At the r2SCAN meta-GGA level, Zr₆ZnBi intermetallic [#200] shows a shear modulus of elasticity of 49.6 GPa, a modulus of elasticity of 128 GPa, a Poisson ratio (ν) of 0.29, a calculated density of 7.76 g/cm3, an inverse volume compressibility of 100 GPa and a Ranganathan–Ostoja-Starzewski anisotropy index of 0.29.
According to r2SCAN meta-GGA, Ca₃Ga₂GeSi [#44] has a shear modulus of elasticity of 40.8 GPa, a modulus of elasticity of 97.9 GPa, a Poisson ratio (ν) of 0.20, a calculated density of 3.60 g/cm3, an inverse volume compressibility of 53.2 GPa and a Ranganathan–Ostoja-Starzewski anisotropy index of 0.28.
According to r2SCAN meta-GGA, Ba₄Cu₂Sc₂O₉ (barium copper scandium oxide) [#69] has a shear modulus of elasticity of 47.9 GPa, a modulus of elasticity of 124 GPa, a Poisson ratio (ν) of 0.30, a calculated density of 5.56 g/cm3, an inverse volume compressibility of 103 GPa and a Ranganathan–Ostoja-Starzewski anisotropy index of 0.84.
According to r2SCAN meta-GGA, ScPt₄Zn₃ intermetallic [#139] has a shear modulus of elasticity of 73.3 GPa, a modulus of elasticity of 194 GPa, a Poisson ratio (ν) of 0.33, a calculated density of 14.3 g/cm3, an inverse volume compressibility of 185 GPa and a Ranganathan–Ostoja-Starzewski anisotropy index of 0.58.
At the r2SCAN meta-GGA level, Er2Mn12P7 [P-6] shows a shear modulus of elasticity of 78.9 GPa, a modulus of elasticity of 183 GPa, a Poisson ratio (ν) of 0.16, a calculated density of 6.88 g/cm3, an inverse volume compressibility of 88.5 GPa and a Ranganathan–Ostoja-Starzewski anisotropy index of 0.06.
At the r2SCAN meta-GGA level, SrMg₅ intermetallic [#191] shows a shear modulus of elasticity of 22.1 GPa, a modulus of elasticity of 53.6 GPa, a Poisson ratio (ν) of 0.21, a calculated density of 2.08 g/cm3, an inverse volume compressibility of 31.3 GPa and a Ranganathan–Ostoja-Starzewski anisotropy index of 0.23.
At the r2SCAN meta-GGA level, Hg2Te2O7 [C2/c] shows a shear modulus of elasticity of 35.6 GPa, a modulus of elasticity of 93.9 GPa, a Poisson ratio (ν) of 0.32, a calculated density of 8.48 g/cm3, an inverse volume compressibility of 84.4 GPa and a Ranganathan–Ostoja-Starzewski anisotropy index of 1.4.
According to r2SCAN+rVV10, BiSbTe₃ [#11] has a shear modulus of elasticity of 12.8 GPa, a modulus of elasticity of 33.1 GPa, a Poisson ratio (ν) of 0.29, a calculated density of 6.68 g/cm3, an inverse volume compressibility of 26.0 GPa and a Ranganathan–Ostoja-Starzewski anisotropy index of 0.91.
According to r2SCAN meta-GGA, NbMoB₂ (niobium molybdenum boride) [#38] has a shear modulus of elasticity of 202 GPa, a modulus of elasticity of 494 GPa, a Poisson ratio (ν) of 0.22, a calculated density of 8.07 g/cm3, an inverse volume compressibility of 297 GPa and a Ranganathan–Ostoja-Starzewski anisotropy index of 0.10.
At the r2SCAN meta-GGA level, NiPt3B2 [Pm] shows a shear modulus of elasticity of 65.3 GPa, a modulus of elasticity of 178 GPa, a Poisson ratio (ν) of 0.36, a calculated density of 15.1 g/cm3, an inverse volume compressibility of 215 GPa and a Ranganathan–Ostoja-Starzewski anisotropy index of 1.2.
According to r2SCAN meta-GGA, Sm₃FeGaS₇ (samarium iron gallium sulfide) [#173] has a shear modulus of elasticity of 31.1 GPa, a modulus of elasticity of 80.5 GPa, a Poisson ratio (ν) of 0.29, a calculated density of 5.19 g/cm3, an inverse volume compressibility of 64.7 GPa and a Ranganathan–Ostoja-Starzewski anisotropy index of 0.11.
At the r2SCAN+rVV10 level, kesterite AgCuZnSnSe₄ shows a shear modulus of elasticity of 20.0 GPa, a modulus of elasticity of 54.1 GPa, a Poisson ratio (ν) of 0.35, a calculated density of 5.74 g/cm3, an inverse volume compressibility of 62.1 GPa and a Ranganathan–Ostoja-Starzewski anisotropy index of 0.91.
According to r2SCAN meta-GGA, Pb3(PO4)2 [C2/c] has a shear modulus of elasticity of 22.5 GPa, a modulus of elasticity of 57.4 GPa, a Poisson ratio (ν) of 0.27, a calculated density of 6.80 g/cm3, an inverse volume compressibility of 38.7 GPa and a Ranganathan–Ostoja-Starzewski anisotropy index of 2.1. Measurements on Pb3(PO4)2 (C2/c) find a density of 7.43 g/cm³ (low-temperature monoclinic, single crystal, X-ray density). Measurements on Pb3(PO4)2 (trigonal high-pressure phase, R-3m) find a bulk modulus of 43.93 GPa (298 K, fit to data at 1.8-6 GPa, extrapolated to zero pressure, compression).
According to r2SCAN meta-GGA, BiZnInF6 [P312] has a shear modulus of elasticity of 3.6 GPa, a modulus of elasticity of 10.5 GPa, a Poisson ratio (ν) of 0.44, a calculated density of 5.03 g/cm3, an inverse volume compressibility of 21.8 GPa and a Ranganathan–Ostoja-Starzewski anisotropy index of 17.
According to r2SCAN meta-GGA, LaHg₂ intermetallic [#191] has a shear modulus of elasticity of 25.0 GPa, a modulus of elasticity of 65.5 GPa, a Poisson ratio (ν) of 0.31, a calculated density of 11.3 g/cm3, an inverse volume compressibility of 51.3 GPa and a Ranganathan–Ostoja-Starzewski anisotropy index of 1.2.
At the r2SCAN meta-GGA level, SrRu₂Al₁₀ intermetallic [#63] shows a shear modulus of elasticity of 72.1 GPa, a modulus of elasticity of 178 GPa, a Poisson ratio (ν) of 0.23, a calculated density of 4.31 g/cm3, an inverse volume compressibility of 111 GPa and a Ranganathan–Ostoja-Starzewski anisotropy index of 0.09.
According to r2SCAN meta-GGA, MgCrON [#123] has a shear modulus of elasticity of 155 GPa, a modulus of elasticity of 371 GPa, a Poisson ratio (ν) of 0.19, a calculated density of 4.78 g/cm3, an inverse volume compressibility of 201 GPa and a Ranganathan–Ostoja-Starzewski anisotropy index of 0.24.
According to r2SCAN meta-GGA, Y₂O₃ (yttrium oxide) [#167] has a shear modulus of elasticity of 66.6 GPa, a modulus of elasticity of 174 GPa, a Poisson ratio (ν) of 0.30, a calculated density of 5.15 g/cm3, an inverse volume compressibility of 143 GPa and a Ranganathan–Ostoja-Starzewski anisotropy index of 0.20. As measured, Y2O3 (Ia-3) has a shear modulus of 69.6 GPa (ceramic, 298 K, extrapolated to zero porosity), a Young's modulus of 170 GPa (ceramic), a Poisson's ratio of 0.3, a density of 5.01 g/cm³ (theoretical density) and a bulk modulus of 143 GPa.
According to r2SCAN meta-GGA, CaMg₂AsN [#123] has a shear modulus of elasticity of 69.6 GPa, a modulus of elasticity of 163 GPa, a Poisson ratio (ν) of 0.17, a calculated density of 3.46 g/cm3, an inverse volume compressibility of 82.2 GPa and a Ranganathan–Ostoja-Starzewski anisotropy index of 0.22.
According to r2SCAN+rVV10, SrCa₃Ni intermetallic [#2] has a shear modulus of elasticity of 9.0 GPa, a modulus of elasticity of 23.5 GPa, a Poisson ratio (ν) of 0.30, a calculated density of 2.47 g/cm3, an inverse volume compressibility of 19.3 GPa and a Ranganathan–Ostoja-Starzewski anisotropy index of 2.8.
At the r2SCAN+rVV10 level, YScAsTe [#160] shows a shear modulus of elasticity of 50.6 GPa, a modulus of elasticity of 125 GPa, a Poisson ratio (ν) of 0.23, a calculated density of 5.66 g/cm3, an inverse volume compressibility of 77.4 GPa and a Ranganathan–Ostoja-Starzewski anisotropy index of 0.17.
At the r2SCAN meta-GGA level, DyIrGe₂ (dysprosium iridium germanide) [#71] shows a shear modulus of elasticity of 60.9 GPa, a modulus of elasticity of 159 GPa, a Poisson ratio (ν) of 0.31, a calculated density of 11 g/cm3, an inverse volume compressibility of 136 GPa and a Ranganathan–Ostoja-Starzewski anisotropy index of 0.53.
According to r2SCAN meta-GGA, ZnPdF4 [C2/c] has a shear modulus of elasticity of 33.2 GPa, a modulus of elasticity of 89.4 GPa, a Poisson ratio (ν) of 0.34, a calculated density of 5.55 g/cm3, an inverse volume compressibility of 93.9 GPa and a Ranganathan–Ostoja-Starzewski anisotropy index of 0.38.
According to r2SCAN meta-GGA, NbPd₉Al₂ intermetallic [#123] has a shear modulus of elasticity of 74.4 GPa, a modulus of elasticity of 197 GPa, a Poisson ratio (ν) of 0.33, a calculated density of 10.3 g/cm3, an inverse volume compressibility of 190 GPa and a Ranganathan–Ostoja-Starzewski anisotropy index of 0.91.
According to r2SCAN meta-GGA, Nd3TaO7 [Cmcm] has a shear modulus of elasticity of 82.3 GPa, a modulus of elasticity of 207 GPa, a Poisson ratio (ν) of 0.26, a calculated density of 7.63 g/cm3, an inverse volume compressibility of 136 GPa and a Ranganathan–Ostoja-Starzewski anisotropy index of 0.31.
According to r2SCAN meta-GGA, ScTaFeCo [P4mm] has a shear modulus of elasticity of 74.1 GPa, a modulus of elasticity of 189 GPa, a Poisson ratio (ν) of 0.28, a calculated density of 9.38 g/cm3, an inverse volume compressibility of 141 GPa and a Ranganathan–Ostoja-Starzewski anisotropy index of 0.06.
At the r2SCAN+rVV10 level, AgAlTeSe [#9] shows a shear modulus of elasticity of 17.0 GPa, a modulus of elasticity of 46.2 GPa, a Poisson ratio (ν) of 0.36, a calculated density of 5.22 g/cm3, an inverse volume compressibility of 55.1 GPa and a Ranganathan–Ostoja-Starzewski anisotropy index of 0.83.
At the r2SCAN meta-GGA level, monoclinic Mg₂NiH₄ shows a shear modulus of elasticity of 40.6 GPa, a modulus of elasticity of 98.6 GPa, a Poisson ratio (ν) of 0.22, a calculated density of 2.77 g/cm3, an inverse volume compressibility of 57.2 GPa and a Ranganathan–Ostoja-Starzewski anisotropy index of 0.16. When it is measured, the density is 2.685 g/cm³.
At the r2SCAN meta-GGA level, Mo₅C₂ (molybdenum carbide) [#15] shows a shear modulus of elasticity of 126 GPa, a modulus of elasticity of 332 GPa, a Poisson ratio (ν) of 0.31, a calculated density of 9.23 g/cm3, an inverse volume compressibility of 298 GPa and a Ranganathan–Ostoja-Starzewski anisotropy index of 0.22.
According to r2SCAN meta-GGA, Ba₂MgSi₂O₇ [#15] has a shear modulus of elasticity of 36.9 GPa, a modulus of elasticity of 96.3 GPa, a Poisson ratio (ν) of 0.30, a calculated density of 4.33 g/cm3, an inverse volume compressibility of 80.8 GPa and a Ranganathan–Ostoja-Starzewski anisotropy index of 0.53. In experiments on it, the bulk modulus is 85 GPa (high-pressure synchrotron X-ray diffraction). In experiments on Ba2MgSi2O7 (phase not stated), the density is 4.26 g/cm³ (Eu-doped).
According to r2SCAN meta-GGA, Au₂CuIn intermetallic [#59] has a shear modulus of elasticity of 16.2 GPa, a modulus of elasticity of 46.4 GPa, a Poisson ratio (ν) of 0.44, a calculated density of 14 g/cm3, an inverse volume compressibility of 118 GPa and a Ranganathan–Ostoja-Starzewski anisotropy index of 3.2.
At the r2SCAN meta-GGA level, BaSr2In3 [P4/mmm] shows a shear modulus of elasticity of 17.7 GPa, a modulus of elasticity of 44.2 GPa, a Poisson ratio (ν) of 0.25, a calculated density of 5.18 g/cm3, an inverse volume compressibility of 29.0 GPa and a Ranganathan–Ostoja-Starzewski anisotropy index of 2.1.